Computed values

* Mg2Cd8S6TeSe3 (Pm), at 6 GPa: r²SCAN effective mass of electrons 0.17 m₀
* ZrCrSb (Pnma), +0.8% [010] uniaxial strain: TM theoretical bandgap 0.0 eV
* InSnCu2 (P-3m1), P-3m1 order with 75% unlike pairs: r²SCAN D_calc 8.107 g/cc, average nearest-neighbour interatomic distance 2.596 Å, unit cell dimension a 4.114 Å, c 20.16 Å
* Al₄NP₂As (Pmm2): GGA-PBEsol volume per atom 18 Å³ per atom
* La₄Ga₃ (R3̄): GGA-PBEsol E_form -0.5 eV atom⁻¹
* RuCo₂CuAl₄ (I4/mmm): PET-OMat-S (machine-learned potential) softest optical mode frequency at q = 0 (negative if unstable) 136.7 cm⁻¹
* BiP (bismuth phosphide) (R3̄m), at 0.5 GPa: GGA-PBEsol D_calc 7.998 g/cc, average nearest-neighbour interatomic distance 2.704 Å, closest interatomic contact involving bismuth 2.704 Å
* Rh₃Tl₄ (R3̄m): mBEEF E_form 0.1 eV atom⁻¹
* K₂PbCd₂Te₄ (C2/m), +1% [100] uniaxial strain: HSE unit cell dimension a 17.46 Å, b-axis length 4.620 Å, c 8.646 Å, D_calc 5.173 g/cc, average nearest-neighbour interatomic distance 3.050 Å, shortest Pb nearest-neighbour distance 3.268 Å
* SrLu₂HfO₆ (R3̄): HSE volume per atom 15 Å³ per atom
* ordered Sn₀.₂Ge₀.₈Se (Immm): HSE (remark: doubtful: it includes the strain energy of another functional's geometry) E_form -0.2 eV atom⁻¹
* Nb₃VO₈ (Pmmm), -0.8% [100] uniaxial strain: GGA-PBEsol net magnetic moment μ 0.2 μB/atom
* C₆H₄BrNO (P2₁): HLE16 theoretical smallest valence-to-conduction band gap at the same k-point 0.901 eV
* Ga₃PAsSb (P3m1), P3m1-ordered, unlike-pair fraction 33%: GGA-PBEsol volume per atom 24 Å³ per atom
* Y₂Co₃RuGe₄ (P4̄m2): PET-OMat-S (machine-learned potential) second-order elastic constant C44 68.57 GPa, VRH Poisson's ratio 0.289, speed of sound (longitudinal, polycrystalline) 5.218 km/s, speed of sound (shear waves, polycrystal) 2.842 km/s, Debye temperature (elastic) 370.9 K
* Co₉ZnGa₂ (P4/mmm), at 8 GPa: PBEsol+DMFT maximum dynamically screened moment of a d shell in the paramagnetic state 0.731 Bohr magnetons, largest instantaneous d-electron local moment 1.540 Bohr magnetons, quasi-particle mass in units of the bare band mass 2.188
* Y₃TaO₇ (Cmcm), under +4.5% shear between [001] and [100]: HSE theoretical bandgap 5.1 eV
* Co₅Al₆ (Immm), +1.6% [100] uniaxial strain: HSE density of states N(E) averaged over approximately E_F ± 0.4 eV 0.254 states/eV per atom, ΔE vs. the undeformed cell 3.140 meV/atom, uniaxial stress σ (positive in tension) 5.146 GPa
* Fe₂B (diiron boride) (I4/mcm), at 4.5 GPa: GGA-PBEsol theoretical bandgap 0.0 eV [expt.: Fe2B (I4/mcm) at ambient pressure: band gap = 0 eV (a metal, no gap)]
* SrHgF₄ (Cmcm): GGA-PBEsol theoretical smallest valence-to-conduction band gap at the same k-point 1.516 eV
* Ba₂Nb₅O₉ (P4/mmm), +2.25% isotropic strain within the (100) plane: DFT-LDA density of states N(E) averaged over approximately E_F ± 0.4 eV 0.219 states/eV per atom
* PbSn2Mg2Te5 (I4mm), +3% uniaxial strain along [110], other dimensions held: GGA-PBEsol ΔE vs. the undeformed cell 8.590 meV/atom, uniaxial stress σ (positive in tension) 2.901 GPa
* Fe2PtMnNi4 (P4/mmm): DFT-LDA second-order elastic constant C13 163.1 GPa, second-order elastic constant C33 333.0 GPa, second-order elastic constant C44 145.5 GPa, largest atomic spin magnetic moment 2.731 Bohr magnetons, magnetocrystalline anisotropy energy (positive for an easy axis) -0.345 meV/atom, MCA energy density (+ easy axis, − easy plane) -5.047 MJ/m³
* SrHg₂Ga₂ (P4/nmm), +1% isotropic strain within the (110) plane: r²SCAN ΔE vs. the undeformed cell 1.387 meV/atom, mean biaxial stress (tension positive) 0.980 GPa
* Ta2CN (P-3m1): rSCAN density of states N(E) averaged over approximately E_F ± 0.4 eV 0.323 states/eV per atom
* Ca2Bi2O7 (C2/m): HSE threshold energy for strong absorption (10 per micrometer) 3.083 eV, reflectivity R(λ = 589 nm) 12.79 %, refractive index n (λ = 589 nm) 2.113, imaginary part of the refractive index at 589 nm 0.000, refractive index n (λ = 193 nm) 1.881, imaginary part of the refractive index at 193 nm 0.386
* K₂LiScBr₆ (I4/m), +0.75% isotropic strain within the (001) plane: r²SCAN theoretical smallest valence-to-conduction band gap at the same k-point 3.542 eV
* LiZrRhPb (F4̄3m): GGA-PBEsol volume per atom 17 Å³ per atom
* TiSe (titanium monoselenide) (Pnma), +0.8% [001] uniaxial strain: GGA-PBEsol volume per atom 17 Å³ per atom [expt.: unstrained TiSe (Pnma): volume = 17.56 Å³/atom (diffraction)]
* C₁₂H₁₆CdN₂S₈ (C2/m), -1.6% isotropic strain within the (010) plane: r2SCAN+D3(BJ) theoretical bandgap 1.6 eV
* LaCrCl₂F₄ (I4/mmm), +2% isotropic strain within the (001) plane: GGA-PBEsol unit cell dimension a 6.046 Å, c 10.16 Å, D_calc 3.022 g/cc, average nearest-neighbour interatomic distance 2.080 Å, shortest Cl nearest-neighbour distance 2.313 Å, longest Cl–X distance (X = first-shell neighbor) 2.313 Å
* TiRuAs (P-62m): PET-OMat-S (machine-learned potential) softest optical mode frequency at q = 0 (negative if unstable) -31.80 cm⁻¹